Calculated properties

| compound | space group | system | experiment | method | remark | result |
|---|---|---|---|---|---|---|
| NaAgTaNbO6 | R3 | - | - | DFT (PBE) | doubtful | directionally averaged hole effective mass (harmonic mean) 2.257 mₑ |
| ZrTiO4 | C2/m | under biaxial strain of +0.75% in the (010) plane | - | DFT (r2SCAN) | - | lowest ω_opt(Γ) (< 0 if imaginary) 113.2 cm-1 |
| Tl2PBr | P4/mmm | using the Sc2PBr cell parameters | - | r²SCAN+rVV10 | - | N(E) within ~0.2 eV of E_F 0.289 states/eV per atom; mean magnitude of the group velocity on the Fermi surface 8.554 10⁵ m/s |
| InGa5P3As3 | Cm | -2.25% biaxial strain in the (001) plane | - | DFT (r2SCAN) | - | atomic volume 21.9 Å3/atom |
| B2 MgAg | Pm-3m | - | volume = 18.16 Å³/atom (diffraction) | MACE-MPA-0 (machine-learned potential) | - | atomic volume 18.5 Å3/atom |
| SnGeSi2O8 | P3 | pressurized to 4 GPa | - | DFT (PBEsol) | - | directionally averaged hole effective mass (harmonic mean) 1.572 mₑ |
| RbAgO | I4/mmm | on the lattice of CsAgO | - | DFT-LDA | - | CBM effective mass 0.53 mₑ |
| WSTe | R3m | - | - | PBE+D3(BJ) | - | atomic volume 20.6 Å3/atom |